Formula & Space group & System & experiment & Method & Remark & Result \\
\hline
Ni$_5$CoPd$_3$Pt & Pmm2 & - & - & HSE06 & doubtful: the cell isn't fully relaxed & calculated VBM–CBM gap 0.00 eV \\
CrRh$_3$ & Pm$\bar{3}$m & +1.2% strain applied along the [111] axis & - & LAK & - & density of states within about 0.2 eV of the Fermi energy 0.988 states/eV per atom; ⟨v$_F$⟩ 5.086 10⁵ m/s; spin polarization near E$_F$ 23.58 %; max. atomic spin moment m$_s$ 3.033 μ_B \\
Hf$_4$CoNi$_3$Si$_4$ & Pm & - & - & r2SCAN & - & average distance from the Hf site to its 11 nearest neighbors 2.813 Å \\
CaCoNiGe$_2$ & I$\bar{4}$m2 & (001) biaxial strain, ε$_∥$ = -3%, ε$_⊥$ = 0 & - & HSE06 & - & density of states within about 0.2 eV of the Fermi energy 0.347 states/eV per atom; spin polarization near E$_F$ 15.94 %; max. atomic spin moment m$_s$ 1.463 μ_B \\
TaSi$_5$CGe$_5$ & P3m1 & - & - & GFN1-xTB (tight binding) & - & atomic volume 20.1 A^3/atom \\
KBi2NbS6 & C2/m & - & - & PBEsol & - & mass density 4.854 g cm⁻³; mean nearest-neighbour (NN) spacing 2.534 Å; cell parameter a 15.22 Å; unit-cell parameter b 6.688 Å; c lattice constant 10.52 Å; lattice parameter β (conventional cell) 108.4 deg \\
HfMo$_3$N$_2$ & P4mm & - & - & PET-OMat-S (machine-learned potential) & - & G$_{VRH}$ 123.7 GPa; VRH-averaged elastic modulus E 320.3 GPa; elastic stiffness coefficient c$_{11}$ 391.0 GPa; elastic stiffness coefficient c$_{12}$ 202.4 GPa; elastic stiffness coefficient c$_{13}$ 172.4 GPa; elastic stiffness coefficient c$_{33}$ 462.7 GPa \\
zirconium monosulfide & P4/nmm & -2% strain applied along the [100] axis & - & HSE06 & - & density of states within about 0.2 eV of the Fermi energy 0.460 states/eV per atom; ⟨v$_F$⟩ 6.196 10⁵ m/s \\
silver chromium thiophosphate & P2/c & uniaxially strained by +2.4% along [001], zero transverse strain & unstrained AgCrP2S6 (P2/c): optical gap 1.32 eV (300 K, absorption onset from transmission and reflection) & HSE12s & not the ground state & calculated VBM–CBM gap 2.24 eV \\
LaAlWO$_6$ & P312 & - & - & PBEsol & - & enthalpy of formation -2.92 eV/atom \\
Rh$_5$MgAl$_4$ & P4/mmm & - & - & PBEsol & - & enthalpy of formation -1.00 eV/atom \\
TiCoPtZn & F$\bar{4}$3m & - & - & GAM & not the ground state & softest optical mode frequency at q = 0 (negative if unstable) 171.5 cm-1 \\
SrB6 & Pm-3m & - & band gap 1.0 eV (cubic hexaboride (CaB6 type), 20 K, ARPES) & HSE06 & - & calculated min. direct gap 0.409 eV \\
Ga$_3$AsTe$_3$ & R3m & - & - & PBEsol & without LO-TO splitting & highest-frequency Γ mode without LO–TO splitting 161 cm-1 \\
LiNbIrIn & F$\bar{4}$3m & - & - & r2SCAN & - & enthalpy of formation -0.52 eV/atom \\
CrCu$_2$ZnN & P4/mmm & (001) plane strained biaxially by -3% & - & PBEsol & - & density of states within about 0.2 eV of the Fermi energy 0.506 states/eV per atom; spin polarization near E$_F$ 35.54 %; max. atomic spin moment m$_s$ 1.285 μ_B; MCA energy (positive for easy-axis anisotropy) -0.019 meV per atom; magneto-crystalline anisotropy energy (MAE) per volume (positive values favour an easy axis) -0.283 MJ/m³; orbital part of the moment on the most strongly magnetic element -0.009 μ_B \\